tetragonal TaMo₂B₂ [No. 127] was studied in r²SCAN, where its V/N equals 11.8 Å^3/atom.
In the lab, PbSe (Fm-3m) shows a volume of 28.67 Å³/atom (298 K, diffraction). Within rev-vdW-DF2, orthorhombic PbSe [No. 63] is found to have a V/N of 28.8 Å^3/atom.
Within r²SCAN, rhombohedral Mg₄Ag₃Sn [No. 166] is found to have a V/N of 19.2 Å^3/atom.
Within r²SCAN, orthorhombic Ag₂CdIn [No. 25] is found to have a V/N of 19.4 Å^3/atom.
tetragonal Ti₅In₂Sb [No. 140] was studied in r²SCAN, where its V/N equals 19.2 Å^3/atom.
stannite CuZn₂GaSe₄ was studied in HSE06, where its V/N equals 22.7 Å^3/atom.
orthorhombic BaIn₂Sb₄ [No. 62] was studied in HSE06, where its V/N equals 33.0 Å^3/atom.
Within r²SCAN+rVV10, rhombohedral TaBSe [No. 166] is found to have a V/N of 15.0 Å^3/atom.
rhombohedral Ba₈PdAu₄ [No. 166] was studied in r²SCAN, where its V/N equals 44.8 Å^3/atom.
tetragonal Al₄SnSb₂Te [No. 121] was studied in r²SCAN+rVV10, where its V/N equals 29.6 Å^3/atom.
As measured, Cd2V2O7 (P-1) has a volume of 12.79 Å³/atom (296 K, diffraction). monoclinic Cd₂V₂O₇ [No. 12] was studied in r²SCAN, where its V/N equals 14.1 Å^3/atom.
Within r²SCAN+U, melilite-type Ba₂CuGe₂O₇ is found to have a V/N of 16.4 Å^3/atom.
rhombohedral AlSiTe [No. 166] was studied in r²SCAN, where its V/N equals 28.0 Å^3/atom.
Al4SiO7 [Pmn21] was studied in r²SCAN, where its V/N equals 13.1 Å^3/atom.
tetragonal Sc₂TcSi₂ [No. 127] was studied in r²SCAN, where its V/N equals 16.6 Å^3/atom.
Within r²SCAN, tetragonal Ti₂Mo₃ [No. 139] is found to have a V/N of 15.7 Å^3/atom.